First-principles data

| crystal | symmetry | system | method | result | measured |
|---|---|---|---|---|---|
| Sc(AsF6)F2 | P2_1 | - | r²SCAN+rVV10 | ΔEf -3.06 eV atom⁻¹ | - |
| Au2ZrGeNbAsO10 | P2_1 | spin-paired calculation | DFT (r2SCAN) | ΔEf -1.84 eV atom⁻¹ | - |
| CsK4GeO4(NH2) | C2 | - | DFT (r2SCAN) | net magnetization 0.00 μB per atom | - |
| SrRu2O6 | P-31m | - | DFT (r2SCAN) | maximum magnetic moment on an individual atom 1.41 Bohr magnetons; magnetic polarization J 0.00 T; lowest energy among non-FM spin configurations, referenced to FM -206.7 meV per magnetic atom | ordered moment 1.34 μB (for Ru, 40 K, neutron powder diffraction) |